- CsSnCl2Br perovskite [P4/mmm, #123], biaxial ε∥ = +3%, (001) plane: r2SCAN meta-GGA strain normal to the (001) plane -0.890 %
- Mo2VReS8 [Pmm2], +1.2% biaxial strain in the (010) plane: PBE+D3(BJ) volume 17 Å³/atom
- trigonal In3GaSe4 [P3m1, #156], +2% strain along [11-20], no Poisson relaxation: SevenNet-l3i5+D3(BJ) (machine-learned potential) energy relative to the unstrained cell 2.182 meV/atom, uniaxial stress, positive in tension 1.197 GPa
- orthorhombic InAl5P2As4 [Pmm2, #25], biaxial ε∥ = -1.2%, (010) plane: GFN1-xTB (tight binding) volume 22 Å³/atom
- VNF [Cmmm], on the lattice of NbNF: HSE06 hybrid DFT calculated band gap 0.0 eV
- rhombohedral MgZnO2 [R-3m, #166]: DFT (PBE) calculated smallest direct gap 2.224 eV [experiment: MgZnO2 (alloy, P63mc): band gap = 4.5 eV (film)]
- niobium diselenide, sheet, in-plane εxx = εyy = +1.5%: GFN1-xTB (tight binding) density of states within about 0.2 eV of the Fermi level 1.597 states/eV per atom, energy relative to the unstrained cell 2.571 meV/atom, mean in-plane stress, positive in tension 0.829 N/m
- trigonal In2AlAs3 [P3m1, #156], -3% strain along [1-100], no Poisson relaxation: DFT (PBEsol) calculated band gap 0.2 eV